Calculated properties

At the r2SCAN meta-GGA level, ScIr(BO3)2 in R-3 shows a volume of 9.6 Å³ per atom.
At the r2SCAN meta-GGA level, AlBS3 in Cc shows a volume of 18.3 Å³ per atom.
At the r2SCAN+rVV10 level, HfSe2S in P2_1/m shows a volume of 22.3 Å³ per atom.
According to r2SCAN meta-GGA, CaLaRu in P4/mmm has a volume of 29.8 Å³ per atom.
At the HSEsol level, HgBe4Te5 in P2_1 shows a volume of 23.8 Å³ per atom.
According to r2SCAN+rVV10, KNbTe2 in P2_1/m has a volume of 28.1 Å³ per atom.
At the r2SCAN meta-GGA level, Fr2Si4O9 in P-1 shows a volume of 18.8 Å³ per atom.
According to r2SCAN meta-GGA, V3BC2 in Cmcm has a volume of 9.0 Å³ per atom.
At the r2SCAN meta-GGA level, WMn2B4 in Immm shows a volume of 8.5 Å³ per atom.
At the HSE06 hybrid DFT level, CdGe4Si3O12 in P6_3 shows a volume of 20.2 Å³ per atom.
At the r2SCAN meta-GGA level, GeOS in I2_12_12_1 shows a volume of 20.2 Å³ per atom.
According to r2SCAN+rVV10, chalcopyrite-ordered Ga2SbAs has a volume of 25.3 Å³ per atom.
According to r2SCAN meta-GGA, Sr3Pd2S in Cmmm has a volume of 27.9 Å³ per atom.
At the r2SCAN meta-GGA level, Sr3TlGa4Al3Ge16 in P-43n shows a volume of 23.1 Å³ per atom.
According to r2SCAN+rVV10, SrBiSb in Cmmm has a volume of 32.4 Å³ per atom.
At the r2SCAN meta-GGA level, Ti3ZnO in Cmcm shows a volume of 13.4 Å³ per atom.
According to r2SCAN+rVV10, TmRhZrRuTe2 in R3m has a volume of 21.2 Å³ per atom.
According to HSE06+D3, SiSF8 in P-4 has a volume of 17.3 Å³ per atom.
At the r2SCANh level, ZnAlON in P4_12_12 shows a volume of 9.1 Å³ per atom.
Experiment gives GeS (Pnma) a volume of 20.48 Å³/atom (diffraction). According to r2SCAN+D4, orthorhombic germanium(II) sulfide has a volume of 21.8 Å³ per atom.
According to r2SCAN meta-GGA, Mo3B2 in P4/mbm has a volume of 11.4 Å³ per atom.
According to r2SCAN meta-GGA, Ag3Au3In in Cm has a volume of 18.0 Å³ per atom.
According to DFT (PBEsol), LuHfInN in P63mc has a volume of 17.5 Å³ per atom.
At the r2SCAN+U level, tungsten(V) oxide (W2O5) in C2/c shows a volume of 11.8 Å³ per atom.
According to r2SCAN meta-GGA, BeAl2Se4 in Fd-3m has a volume of 19.6 Å³ per atom.
According to r2SCAN meta-GGA, ZnBe2Te3 in Imm2 has a volume of 24.5 Å³ per atom.
According to r2SCAN meta-GGA, Cr2SiO5 in P-1 has a volume of 10.0 Å³ per atom.
According to r2SCAN+rVV10, CdGa4As2Se4 in C222 has a volume of 24.4 Å³ per atom.
Measurements on WO3 (P21/c) find a volume of 13.22 Å³/atom (diffraction). According to r2SCAN meta-GGA, tungstia (WO3) in P3 has a volume of 13.8 Å³ per atom.
According to r2SCAN meta-GGA, Mn2Fe3Ge3 in Cmcm has a volume of 13.3 Å³ per atom.
At the r2SCAN+rVV10 level, Ge3Te2Cl6 in P-1 shows a volume of 31.6 Å³ per atom.
At the r2SCAN+rVV10 level, Ir5Se8 in C2/m shows a volume of 19.6 Å³ per atom.